{"compound": "AlB2-type ScB₂(11-20) surface", "space_group": "P6/mmm, no. 191", "system": "9.4 Å film", "method": "AM05", "work function [eV]": 3.45, "expt.": "work function = 5 eV (single crystal, (11-20) face, synchrotron X-ray photoemission)"}
{"compound": "cubic Cr₃Si(110) surface", "space_group": "Fm-3m, no. 225", "system": "8.0 Å film", "method": "r²SCAN", "remark": "doubtful: it includes the strain energy of another functional's geometry", "surface energy [J/m²]": 2.29}
{"compound": "tetragonal SnHfO₄(110) surface", "space_group": "I4₁md, no. 109", "system": "4.8 Å film", "method": "LDA", "electron affinity [eV]": 5.77}
{"compound": "trigonal Al₂GaB₃N₃P₃(10-10) surface", "space_group": "P31m, no. 157", "system": "14.3 Å film", "method": "PBE+D3(BJ)", "surface energy [J/m²]": 1.70}
{"compound": "rhombohedral TaNb₂N₃(10-10) surface", "space_group": "R32, no. 155", "system": "8.9 Å film", "method": "r²SCAN", "work function [eV]": 4.22}
{"compound": "cubic GaB₃Sb₄", "space_group": "P-43m, no. 215", "method": "LDA", "volume [Å³ per atom]": 19.8}
{"compound": "orthorhombic Mg₂SnO₄(010) surface", "space_group": "Pbam, no. 55", "system": "14.7 Å film", "method": "revTPSS", "remark": "doubtful: it includes the strain energy of another functional's geometry", "surface energy [J/m²]": 1.09}
{"compound": "orthorhombic ordered Hf₀.₅Zr₀.₅Si", "space_group": "Pmn2₁, no. 31", "method": "PET-OMAD-S (machine-learned potential)", "shear modulus (Hill average) [GPa]": 88.44, "Young's modulus (Hill average) [GPa]": 219.2}
{"compound": "monoclinic InGaSeTe", "space_group": "Cm, no. 8", "system": "sheet, 1 layer", "method": "PET-MAD-S 1.6+D3(BJ) (machine-learned potential)", "cleavage energy [J/m²]": 0.28}
{"compound": "Pt2GeSi", "space_group": "Pmn21", "method": "PBEsol+SOC", "density of states within about 0.2 eV of the Fermi level [states/eV per atom]": 0.252}
{"compound": "HfZrO4", "space_group": "Cmmm", "system": "neutral Zr vacancy, 24-atom cell, from the pure elements", "method": "PBEsol", "remark": "doubtful: it includes the strain energy of another functional's geometry", "formation energy [eV]": 16.79}
{"compound": "HfSn₂TeSe₅", "system": "sheet", "method": "PBEsol", "mean distance to the nearest neighbour [Å]": 2.689, "height between the outermost atoms [Å]": 3.434, "lattice constant a [Å]": 3.757, "lattice constant b [Å]": 20.26, "mean distance from Se to its 3 nearest neighbours [Å]": 2.701, "mean distance from Te to its 3 nearest neighbours [Å]": 2.928}